Computed values

barium niobium oxide BaNbO3 in No. 194; r²SCAN; density of states N(E) averaged over approximately E_F ± 0.4 eV: 0.150 states/eV per atom
CaRuO3 in Pnma, +0.8% uniaxial strain along [100]; PBEsol; unit-cell edge length a: 5.580 Å; b-axis length: 7.576 Å; cell length c: 5.253 Å; density: 5.658 g/cm³; mean nearest-neighbor separation: 2.038 Å; shortest bond length from Ca to its first coordination sphere: 2.271 Å; vs experiment: CaRuO3 (Pnma): a = 5.534, b = 7.662, c = 5.356 Å (synchrotron powder X-ray diffraction, on the paper's own axes)
MgHfOs2C4 in P4mm; PET-OMat-S (machine-learned potential); frequency of the lowest Γ-point optical mode (negative values denote imaginary frequencies): 52.03 cm-1
GaSbSe2Te in R3m; LDA; volume per atom: 25 Å³ per atom
ordered Zn0.8Cd0.2S in No. 119; PBEsol; density: 4.379 g/cm³; mean nearest-neighbor separation: 2.344 Å; unit-cell edge length a: 3.842 Å; cell length c: 27.45 Å; ⟨d⟩ from the Zn site to its 4 NNs: 2.328 Å
gallium aluminum antimonide Ga5AlSb6 in No. 156, +1.5% biaxial strain in the (11-20) plane; r²SCAN; calculated band gap: 0.3 eV
In2GaBAs4 in No. 82, -2% biaxial strain in the (100) plane; PBEsol; harmonic average of the effective mass of holes over crystal directions: 0.085 m_e; E(ε) − E(0): 7.003 meV/atom; average in-plane stress (σ_xx + σ_yy)/2 (tensile > 0): -2.465 GPa
Cu6InBi intermetallic in No. 25, +3.6% biaxial strain in the (001) plane; PBE; volume per atom: 16 Å³ per atom
strontium ruthenium niobium oxide Sr2RuNbO6 in No. 123, +2% uniaxial strain along [110]; r²SCAN; density of states N(E) averaged over approximately E_F ± 0.2 eV: 0.198 states/eV per atom; spin polarization near the Fermi level: -76.66 %; maximum site-projected spin moment: 0.934 μ_B
manganese cobalt gallium nitride Mn2CoGaN in No. 123, +6.75% shear strain between [100] and [001]; PBE (remark: doubtful); shear stress: 4.789 GPa
WS2, sheet, -2% biaxial strain in its plane; PBE; E(ε) − E(0): 13.83 meV/atom; mean in-plane stress (σ_xx + σ_yy)/2 (negative in compression): -3.836 N/m
Be2RuPt intermetallic in No. 123, at 2 GPa; PBE (remark: doubtful; without LO-TO splitting); top zone-centre optical mode: 914 cm-1
ordered ScGa0.5Al0.5O3 in No. 187, -3% biaxial strain in the (0001) plane; HSE06; calculated minimum vertical band gap: 5.461 eV
rubidium platinum carbide Rb2PtC2 in No. 164, on the lattice of K2PtC2; r²SCAN; calculated band gap: 1.4 eV
SbBN2 in No. 59, at 1.5 GPa; rev-vdW-DF2; calculated band gap: 0.0 eV
V2S3Se, sheet; WC; net spin moment: 0.3 μB/atom
tantalum tungsten carbide Ta2WC3 in No. 164; PET-OMat-S (machine-learned potential) (remark: without LO-TO splitting); top zone-centre optical mode: 640 cm-1
tantalum vanadium oxide TaVO4 in No. 65, +1.6% biaxial strain in the (001) plane; PBE; density of states at the Fermi level: 0.412 states/eV per atom; spin polarization near the Fermi level: 92.81 %; maximum site-projected spin moment: 1.757 μ_B; average in-plane stress (σ_xx + σ_yy)/2 (tensile > 0): 5.532 GPa
Sb2SSeTe, sheet, +3% biaxial strain in its plane; PBE+D3(BJ); frequency of the lowest Γ-point optical mode (negative values denote imaginary frequencies): 42.68 cm-1
calcium zirconium oxide CaZrO3 in No. 156, -2% biaxial strain in the (0001) plane; LDA; E(ε) − E(0): 10.89 meV/atom; average in-plane stress (σ_xx + σ_yy)/2 (tensile > 0): -7.204 GPa
PbAl2ZrO6 in P4/mmm; PBEsol; unit-cell edge length a: 3.690 Å; cell length c: 7.457 Å; density: 7.333 g/cm³; mean nearest-neighbor separation: 1.986 Å
cesium mercury bismuth fluoride Cs2HgBiF6 in No. 225, at 3 GPa; PBEsol; unit-cell edge length a: 9.353 Å; density: 6.408 g/cm³; mean nearest-neighbor separation: 2.462 Å
FeCo4 in I4/mmm, +2% uniaxial strain along [100]; PBEsol; volume per atom: 11 Å³ per atom
2H-WSSe in No. 186; r2SCAN+D3(BJ)-ATM; calculated minimum vertical band gap: 1.762 eV; vs experiment: WSSe (alloy, P63/mmc): optical gap = 1.77 eV (1 layer, micro-photoluminescence peak)